DFT results

Crystal & Space group & Case & Theory & Remark & Volume per atom [Å^3/atom] & measured \\
\hline
double perovskite Ba2CdO6W & - & - & r2SCAN+SOC & - & 15 & - \\
cubic CrNi$_5$ & F-43m & - & r2SCAN & not the ground state & 12 & - \\
orthorhombic SrMg$_2$Ti$_2$O$_7$ & Imm2 & at a pressure of 8 GPa & PBEsol & - & 10 & - \\
trigonal SnGe$_6$C & P3m1 & +0.75% [0001] uniaxial strain & HSE06 & - & 22 & - \\
C40 tantalum digermanide & - & at a pressure of 15 GPa & PET-OMAD-S (machine-learned potential) & - & 15 & TaGe2 (P6222) at ambient pressure: volume = 15.79 Å³/atom (diffraction) \\
tetragonal AlP (aluminum phosphide) & P4$_2$/mnm & - & SG4 & - & 21 & - \\
In3NAsSb & Cm & - & PBEsol & - & 25 & - \\
monoclinic SrCoS$_2$O$_8$ & C2/m & - & r2SCAN+rVV10 & - & 13 & - \\